ReV$_{4}$W$_{3}$Zr$_{4}$ (space group C2/m), uniaxial strain ε = -2% along [100] / PET-OMat-S (machine-learned potential) / average volume per atom: 17 A^3/atom
BaLaNi$_{2}$S$_{6}$ (space group Fm$\bar{3}$m) / PET-OMat-S (machine-learned potential) / average volume per atom: 19 A^3/atom
AlHg (space group P$\bar{6}$m2) / DFT-PBE / average volume per atom: 21 A^3/atom
GeRu (space group Pm$\bar{3}$m) / SevenNet-l3i5 (machine-learned potential) / average volume per atom: 14 A^3/atom
MgTe (space group Fm$\bar{3}$m) / DFT-r2SCAN / average volume per atom: 26 A^3/atom [expt.: MgTe (P63mc): volume = 32.42 Å³/atom (diffraction)]
Hf$_{2}$KLaO$_{6}$ (space group P4/mmm), pressure: 6 GPa / DFT-PBEsol / average volume per atom: 13 A^3/atom
ordered AlP$_{0.5}$As$_{0.25}$Sb$_{0.25}$ (space group P$\bar{4}$2m) / DFT-PBE / average volume per atom: 24 A^3/atom
Nb$_{3}$Te$_{8}$W (space group Imm2) / rev-vdW-DF2 / average volume per atom: 26 A^3/atom
AlGa$_{5}$P$_{6}$ (space group P3m1) / GFN1-xTB (tight binding) / average volume per atom: 22 A^3/atom
cubic antiperovskite AuCa$_{3}$N / revTPSS / average volume per atom: 22 A^3/atom [expt.: volume = 22.42 Å³/atom (diffraction)]
CdSeSn$_{2}$Te$_{2}$ (space group P2$_{1}$/m) / PET-OMat-S (machine-learned potential) / average volume per atom: 30 A^3/atom
AlAsGa$_{2}$N$_{4}$ (space group P$\bar{4}$m2), pressure: 12 GPa / PET-OMat-S (machine-learned potential) / average volume per atom: 12 A^3/atom
CoMnS (space group F$\bar{4}$3m), pressure: 1.5 GPa / PET-OMat-S (machine-learned potential) / average volume per atom: 13 A^3/atom
cubic Ge$_{2}$In$_{2}$O$_{7}$, pressure: 4.5 GPa / DFT-PBEsol / average volume per atom: 10 A^3/atom [expt.: Ge2In2O7 (C2/m) at ambient pressure: volume = 12.73 Å³/atom (300 K, diffraction)]
AlGaO$_{3}$ (space group R3c), uniaxial strain ε = -3% along [0001] / DFT-PBEsol / average volume per atom: 9 A^3/atom
NiPtSi$_{2}$ (space group P4mm) / rev-vdW-DF2 / average volume per atom: 13 A^3/atom
MoSi$_{6}$VW (space group Fmm2) / PET-MAD-S 1.6 (machine-learned potential) / average volume per atom: 13 A^3/atom
CoFe (space group Pmm2) / MACE-MPA-0 (machine-learned potential) / average volume per atom: 12 A^3/atom [expt.: CoFe (Pm-3m): volume = 11.66 Å³/atom (diffraction)]
SnSiGe2 (space group R3m) / PET-MAD-S 1.6 (machine-learned potential) / average volume per atom: 25 A^3/atom
OSe$_{7}$Ta$_{4}$ (space group P3m1) / PBE+D3(BJ) / average volume per atom: 20 A^3/atom
ordered Co$_{2}$Sb$_{0.75}$As$_{0.25}$ (space group P4mm) / SevenNet-l3i5 (machine-learned potential) / average volume per atom: 14 A^3/atom
SnSi4C5 (space group R3m), +3% biaxial strain in the (0001) plane / MACE-MPA-0+D3(BJ) (machine-learned potential) / average volume per atom: 12 A^3/atom
ordered In$_{0.25}$Ga$_{0.75}$Sb (space group P$\bar{4}$m2) / PET-OMat-S+D3(BJ) (machine-learned potential) / average volume per atom: 30 A^3/atom
Sb2O3 (space group Pccn), +1% biaxial strain in the (010) plane / DFT-PBEsol / average volume per atom: 17 A^3/atom [expt.: unstrained Sb2O3 (Pccn): volume = 16.50 Å³/atom (diffraction)]
Pb$_{3}$S$_{2}$Se (space group P$\bar{3}$m1) / DFT-PBEsol / average volume per atom: 26 A^3/atom
ordered WS$_{0.5}$Se$_{0.5}$Te (space group P3m1), pressure: 0.5 GPa / r2SCAN+rVV10 / average volume per atom: 22 A^3/atom
Al$_{4}$CoNi$_{2}$Rh (space group Fmm2) / DFT-PBEsol / average volume per atom: 12 A^3/atom
ordered AlP$_{0.6}$As$_{0.4}$ (space group I$\bar{4}$m2) / LAK / average volume per atom: 22 A^3/atom
ordered SnHf$_{0.5}$Ti$_{0.5}$O$_{3}$ (space group Fm$\bar{3}$m) / DFT-PBEsol / average volume per atom: 13 A^3/atom
monoclinic HfO2 (space group P21/c) / DFT-PBEsol / average volume per atom: 11 A^3/atom [expt.: volume = 11.53 Å³/atom (diffraction)]
Cu$_{4}$Se$_{3}$Tl (space group P4/mmm), uniaxial strain ε = -1% along [001] / DFT (LDA) / average volume per atom: 18 A^3/atom
intermetallic Mo4IrPt2Ag (space group #25), biaxially strained by +0.75% in the (001) plane / DFT (LDA) / average volume per atom: 15 A^3/atom